Task: estimate the HSE06 result for barium selenide (BaSe) (P6$_{3}$/mmc, No. 194).
Answer: crystal density 4.059 g/cm³, avg. NN distance r$_{NN}$ 3.219 Å, a-axis length 5.575 Å, unit-cell parameter c 6.575 Å and Ba-site bond length averaged over the 4 nearest neighbours 3.236 Å
In the lab, BaSe (B1, Fm-3m) shows a density of 5.02 g/cm³.

Task: estimate the r²SCAN result for TaTi2Si3C6 (P3m1).
Answer: crystal density 5.018 g/cm³, avg. NN distance r$_{NN}$ 1.939 Å, a-axis length 3.204 Å, unit-cell parameter c 16.12 Å and Ta-site bond length averaged over the 4 nearest neighbours 2.058 Å

Task: estimate the r²SCAN result for InAl$_{2}$Sb$_{3}$ (Imm2, No. 44).
Answer: crystal density 4.726 g/cm³, avg. NN distance r$_{NN}$ 2.698 Å, a-axis length 4.455 Å, unit-cell parameter b 13.36 Å, unit-cell parameter c 6.306 Å and Sb-site bond length averaged over the 4 nearest neighbours 2.730 Å

Q: What does r²SCAN give for Ni2Au (P-3m1)?
A: The crystal density is 13.12 g/cm³, the avg. NN distance r$_{NN}$ is 2.497 Å, the a-axis length is 2.708 Å, the unit-cell parameter c is 6.267 Å and the Ni-site bond length averaged over the 12 nearest neighbours is 2.632 Å.

Task: estimate the PBEsol result for rubidium oxide (Rb$_{2}$O) (Pnma, No. 62).
Answer: crystal density 4.405 g/cm³, avg. NN distance r$_{NN}$ 2.738 Å, a-axis length 7.060 Å, unit-cell parameter b 4.598 Å, unit-cell parameter c 8.683 Å and mean first-shell distance ⟨R⟩ for the Rb site 2.866 Å
When Rb2O (Fm-3m) is measured, the density is 4 g/cm³.

Q: What does r²SCAN+D3(BJ) give for As$_{5}$SbS$_{4}$Te$_{5}$ (P3m1, No. 156)?
A: The crystal density is 5.613 g/cm³, the avg. NN distance r$_{NN}$ is 2.725 Å, the a-axis length is 3.906 Å, the unit-cell parameter c is 28.28 Å and the mean first-shell distance ⟨R⟩ for the As site is 2.713 Å.

Q: What does PBEsol give for GdCdGa (P6$_{3}$/mmc, No. 194)?
A: The crystal density is 8.557 g/cm³, the avg. NN distance r$_{NN}$ is 2.856 Å, the a-axis length is 4.640 Å, the unit-cell parameter c is 7.064 Å and the Cd-site bond length averaged over the 3 nearest neighbours is 2.679 Å.

Q: What does r²SCAN give for dichromium nitride (Cr$_{2}$N) (I4$_{1}$/amd, No. 141)?
A: The crystal density is 7.006 g/cm³, the avg. NN distance r$_{NN}$ is 1.924 Å, the a-axis length is 3.903 Å, the unit-cell parameter c is 7.344 Å and the shortest Cr nearest-neighbor distance is 1.924 Å.
Measurements on Cr2N (hexagonal, P-31m) find a density of 6.51 g/cm³ (theoretical density).

Q: What does r²SCAN give for TiMoMgC (P6$_{3}$mc, No. 186)?
A: The crystal density is 5.078 g/cm³, the avg. NN distance r$_{NN}$ is 2.322 Å, the a-axis length is 3.046 Å, the unit-cell parameter c is 14.66 Å and the Mg-site bond length averaged over the 12 nearest neighbours is 3.057 Å.

Q: What does r²SCAN give for Ag5F4I (I4/m)?
A: The crystal density is 7.167 g/cm³, the avg. NN distance r$_{NN}$ is 2.351 Å, the a-axis length is 7.989 Å and the unit-cell parameter c is 5.388 Å.

Q: What does r²SCAN give for KCd$_{2}$Hg$_{2}$P$_{3}$ (R-3m, No. 166)?
A: The crystal density is 6.295 g/cm³, the avg. NN distance r$_{NN}$ is 2.690 Å, the a-axis length is 4.360 Å, the unit-cell parameter c is 36.43 Å and the mean first-shell distance ⟨R⟩ for the P site is 2.640 Å.

Task: estimate the PBEsol result for Heusler VCo$_{2}$Sn.
Answer: crystal density 9.144 g/cm³, avg. NN distance r$_{NN}$ 2.569 Å, a-axis length 5.933 Å and V-site bond length averaged over the 8 nearest neighbours 2.569 Å
As measured, it has a = 5.98 Å.